Calculated properties

MgCo [P4/mmm] was studied in DFT (PBEsol) (remark: without LO-TO splitting), where its highest zone-center phonon equals 314 cm⁻¹.
Within PET-OMat-S (machine-learned potential), CaAu$_4$Sb [F-43m] (remark: without LO-TO splitting) is found to have a highest zone-center phonon of 183 cm⁻¹.
Lu3AlC [Pm-3m] (on the lattice of Y3AlC) was studied in DFT (PBEsol) (remark: without LO-TO splitting), where its highest zone-center phonon equals 343 cm⁻¹.
zinc-blende MgSe [F-43m] (+0.75% biaxial strain in the (111) plane) was studied in DFT (r2SCAN) (remark: without LO-TO splitting), where its highest zone-center phonon equals 271 cm⁻¹.
Ta$_2$Li [P2$_1$/m] (P = 10 GPa) was studied in hybrid DFT (HSE06) (remark: without LO-TO splitting), where its highest zone-center phonon equals 489 cm⁻¹.
SrAg$_2$S$_2$ [P-3m1] was studied in DFT (PBEsol) (remark: without LO-TO splitting), where its highest zone-center phonon equals 260 cm⁻¹.
Within PET-OMat-S (machine-learned potential), Sc7GaN8 [Cmmm] (remark: without LO-TO splitting) is found to have a highest zone-center phonon of 627 cm⁻¹.
Within hybrid DFT (HSE06), V2Co3Ni [Cmmm] (at 2.5 GPa) (remark: without LO-TO splitting) is found to have a highest zone-center phonon of 333 cm⁻¹.
MgSc$_2$In [P4/mmm] was studied in DFT (r2SCAN) (remark: without LO-TO splitting), where its highest zone-center phonon equals 270 cm⁻¹.
ordered Mg$_{0.5}$Cd$_{0.5}$S$_{0.5}$Se$_{0.5}$ [P3m1] (+1% (0001) biaxial strain) was studied in DFT (PBEsol) (remark: without LO-TO splitting), where its highest zone-center phonon equals 320 cm⁻¹.
Hf2SiPTe2 [P-4m2] was studied in rev-vdW-DF2 (remark: without LO-TO splitting), where its highest zone-center phonon equals 368 cm⁻¹.
Within DFT (r2SCAN), MgYCuP2 [P3m1] (remark: without LO-TO splitting) is found to have a highest zone-center phonon of 375 cm⁻¹.
LiZrAsO5 [C2/c] was studied in DFT (r2SCAN) (remark: without LO-TO splitting), where its highest zone-center phonon equals 927 cm⁻¹.
ordered Ti$_2$Mo$_{0.5}$W$_{0.5}$Al$_3$ [C2/m] was studied in hybrid DFT (HSE06) (remark: without LO-TO splitting), where its highest zone-center phonon equals 357 cm⁻¹.
Within DFT (r2SCAN), NbPtCu$_4$ [F-43m] (+1.6% (110) biaxial strain) (remark: without LO-TO splitting) is found to have a highest zone-center phonon of 369 cm⁻¹.
Within DFT (PBEsol), GdNi2B2C [I4/mmm] (remark: without LO-TO splitting) is found to have a highest zone-center phonon of 1284 cm⁻¹.
CdZn4SeTe4 [R3m] was studied in PET-OMAD-S+D3(BJ) (machine-learned potential) (remark: without LO-TO splitting), where its highest zone-center phonon equals 229 cm⁻¹.
WRh$_2$Al$_3$ [P4/mmm] was studied in DFT (PBEsol) (remark: without LO-TO splitting), where its highest zone-center phonon equals 399 cm⁻¹.
Within DFT (r2SCAN), Cs$_2$LiGaCl$_6$ [Fm-3m] (P = 1 GPa) (remark: without LO-TO splitting) is found to have a highest zone-center phonon of 290 cm⁻¹.
BaCrNiAs$_2$ [I-4m2] (P = 4 GPa) was studied in DFT (PBEsol) (remark: without LO-TO splitting), where its highest zone-center phonon equals 321 cm⁻¹.
cubic BaZrO$_3$ (uniaxial [001] strain of -2%) was studied in DFT (PBEsol) (remark: without LO-TO splitting), where its highest zone-center phonon equals 568 cm⁻¹. Measurements on unstrained BaZrO3 (cubic perovskite, Pm-3m) find a highest zone-centre phonon of 520 cm⁻¹ (ceramic, IR spectroscopy).
Within DFT (LDA), Sr$_2$PtZn [R3m] (remark: without LO-TO splitting) is found to have a highest zone-center phonon of 212 cm⁻¹.
Within DFT (LDA), Na$_3$ClBr$_2$ [P-3m1] (remark: without LO-TO splitting) is found to have a highest zone-center phonon of 229 cm⁻¹.
B1 TiC (uniaxial [111] strain of +1%) was studied in GFN1-xTB (tight binding) (remark: without LO-TO splitting), where its highest zone-center phonon equals 379 cm⁻¹.
LaPdSi [P-6m2] was studied in MACE-MPA-0 (machine-learned potential) (remark: without LO-TO splitting), where its highest zone-center phonon equals 249 cm⁻¹.
Within DFT (r2SCAN), ordered CsAcSe$_{0.5}$S$_{1.5}$ [Pm] (uniaxial [100] strain of -0.8%) (remark: without LO-TO splitting) is found to have a highest zone-center phonon of 230 cm⁻¹.
Within DFT (LDA), Ba$_2$PdO$_4$ [Cmmm] (remark: without LO-TO splitting) is found to have a highest zone-center phonon of 501 cm⁻¹.
Within DFT (r2SCAN), ordered K$_{0.25}$Rb$_{0.75}$AgSe [I4mm] (remark: without LO-TO splitting) is found to have a highest zone-center phonon of 141 cm⁻¹.
ZrAuCuIn [F-43m] was studied in HSE03 (remark: without LO-TO splitting), where its highest zone-center phonon equals 160 cm⁻¹.
Li$_3$NbS$_3$Te [R3m] (+2% (0001) biaxial strain) was studied in DFT (r2SCAN) (remark: without LO-TO splitting), where its highest zone-center phonon equals 474 cm⁻¹.
Nb$_4$B$_2$SnTe [P-6m2] (uniaxial [11-20] strain of -1.2%) was studied in DFT (PBEsol) (remark: without LO-TO splitting), where its highest zone-center phonon equals 644 cm⁻¹.
Within DFT (PBEsol), Al$_4$NPAs$_2$ [Pm] (remark: without LO-TO splitting) is found to have a highest zone-center phonon of 619 cm⁻¹.